Computed values

SevenNet-0 (machine-learned potential) predicts that Mg2 Pt1 Zn1 in P6<sub>3</sub>/mmc, no. 194 has a compression modulus of 88 GPa.

HSE06 hybrid DFT predicts that MgZn4SSe4 in I-4m2 (+1% uniaxial strain along [001]) has a lattice parameter a of 4.006 Å, a c of 28.85 Å, a density of 4.546 g/cm³, a nearest-neighbor distance averaged over all atoms of 2.453 Å, a smallest first-neighbour distance of selenium of 2.467 Å and a longest Se bond length in the first coordination shell of 2.556 Å.

r2SCAN meta-GGA gives Co7 Ni1 Ti4 in P2/m, no. 10 (pressure: 10 GPa) a longest Ti bond length in the first coordination shell of 2.824 Å and a relative volume variation of -3.993 %.

r2SCAN meta-GGA predicts that BaPb2F6 in Immm (at 2.5 GPa) has a lowest optical-branch frequency at the BZ center (negative for an imaginary mode) of 53.87 cm-1, an ε<sub>∞</sub> (isotropic average) of 2.882 and a n<sub>avg</sub> (long-wavelength limit, mean over directions) of 1.698.

DFT (PBEsol) predicts that Be1 Mg3 Te4 in P-43m, no. 215 has a cell volume per atom of 30.2 Å3/atom.

DFT-LDA predicts that Al4 N1 Sb3 in I-42m, no. 121 (+4.5% axial strain in the [110] direction) has a cell volume per atom of 22.5 Å3/atom.

As measured, AgInSe2 (I-42d) has a formation enthalpy of -241.8 kJ/mol. MACE-MPA-0 (machine-learned potential) predicts that AgInSe2 in P3m1 has a formation energy from the elements of -0.37 eV per atom.

PET-OMat-S (machine-learned potential) predicts that Nb1 Ni2 Si2 in I4/mmm, no. 139 has a compression modulus of 190 GPa.

DFT (PBEsol) gives Al1 Ge2 In1 Sr1 in P3m1, no. 156 a lowest optical-branch frequency at the BZ center (negative for an imaginary mode) of 61.21 cm-1.

mBEEF predicts that PdGa2 in I4/mcm has a calculated band gap of 0.00 eV.

Experimentally, unstrained AgAlSe2 (I-42d) has a volume of 23.83 Å³/atom (diffraction). CHGNet 0.3.0 (machine-learned potential) gives silver aluminum selenide in P3m1, no. 156 (+0.75% axial strain in the [1-100] direction) a cell volume per atom of 22.2 Å3/atom.

DFT (PBEsol) gives 2-manganese tetraphosphide in P-1, no. 2 ((010) plane strained biaxially by -1%) a strain-induced change in total energy of 3.773 meV per atom and an average in-plane normal stress (+ tensile, − compressive) of -4.357 GPa.

DFT (PBEsol) predicts that Ta5 W1 in P-3m1, no. 164 (pressure: 4 GPa) has a lowest optical-branch frequency at the BZ center (negative for an imaginary mode) of 106.9 cm-1.

PET-OMat-S (machine-learned potential) predicts that Pd1 V4 Zn1 in P4/mmm, no. 123 (remark: doubtful: the cell is unstable against strain in DFT) has a C<sub>11</sub> of 288.8 GPa, a C<sub>12</sub> of 104.8 GPa, a C<sub>13</sub> of 117.1 GPa, a C<sub>33</sub> of 243.6 GPa and a C<sub>44</sub> of 28.14 GPa.

DFT-LDA predicts that Si1 W1 in P4/nmm, no. 129 (+1% axial strain in the [100] direction) has a cell volume per atom of 13.8 Å3/atom.

DFT (PBEsol) predicts that V1 Zn7 in Fm-3m, no. 225 has a lowest optical-branch frequency at the BZ center (negative for an imaginary mode) of 65.52 cm-1, a total EPC strength λ of 0.215 and a mean free path of electrons at room temperature of 16.18 nm.

r2SCAN+D3(BJ) predicts that At3 Br1 Hg2 in Cm, no. 8 has an electron band mass of 0.28 mₑ.

v2-sregTM gives PtTe2 in P-3m1 (-2.4% biaxial strain in the (0001) plane) a density of electronic states g(E) within roughly 0.2 eV on either side of the Fermi level of 0.346 states/eV per atom and a mean carrier speed at the Fermi energy of 4.456 10⁵ m/s.

HSE06 hybrid DFT gives Bi2 O7 Te2 in C2/m, no. 12 (-1% axial strain in the [100] direction) a calculated band gap of 3.58 eV.

DD-PBE0 predicts that Be1 Cd1 O2 in I-42d, no. 122 (-2% axial strain in the [100] direction) has a calculated E<sub>g</sub>^dir of 3.342 eV.

DFT (PBEsol) gives Ga4 Mn1 in Im-3m, no. 229 ((001) plane strained biaxially by -1%) a total magnetic moment per atom of 0.00 μB per atom.

PET-OMAD-S (machine-learned potential) gives Ge1 P2 Pb1 in I-42d, no. 122 a lowest optical-branch frequency at the BZ center (negative for an imaginary mode) of 30.93 cm-1.

MACE-MPA-0 (machine-learned potential) gives CdAlNO in Pmc21 (remark: without LO-TO splitting) an ω<sub>max</sub>(Γ) of 652 cm-1.

r2SCAN-L gives MgAuAs in P63mc a density of electronic states g(E) within roughly 0.2 eV on either side of the Fermi level of 0.133 states/eV per atom.

SevenNet-0 (machine-learned potential) predicts that VB2 in R-3m (remark: without LO-TO splitting) has an ω<sub>max</sub>(Γ) of 981 cm-1.

r2SCAN meta-GGA predicts that Ca1 Ge2 O2 Sr5 in I4/mmm, no. 139 has a density of 4.380 g/cm³, a nearest-neighbor distance averaged over all atoms of 2.675 Å, a lattice parameter a of 7.113 Å, a c of 9.823 Å, an average distance d<sub>avg</sub> from Ca to the 2 nearest atoms of 2.372 Å and an average distance d<sub>avg</sub> from Sr to the 2 nearest atoms of 2.521 Å.

MACE-MPA-0 (machine-learned potential) gives Hf6 Ir1 Mn3 Ni2 in Immm, no. 71 a cell volume per atom of 16.2 Å3/atom.

SevenNet-0 (machine-learned potential) gives AuInPd in F-43m (remark: doubtful: the cell and its end members may not have kept one structure) a ΔE<sub>mix</sub> vs. Fm-3m AuIn<sub>2</sub> and Fm-3m AuPd<sub>2</sub> of -198.0 meV per atom.

PET-OMAD-S (machine-learned potential) predicts that Bi1 Hf1 Zr1 in I4/mmm, no. 139 has a lowest optical-branch frequency at the BZ center (negative for an imaginary mode) of 52.11 cm-1.

DFT (PBEsol) gives CdHgZn2Se4 in I-4 a formation energy from the elements of -0.52 eV per atom.

DFT (PBEsol) gives Ga1 O5 S1 Sb1 Zn2 in P1, no. 1 a lowest optical-branch frequency at the BZ center (negative for an imaginary mode) of 69.46 cm-1.

r2SCAN meta-GGA predicts that Ge1 P1 Ru2 Sc1 in I4mm, no. 107 (remark: without LO-TO splitting) has an ω<sub>max</sub>(Γ) of 433 cm-1.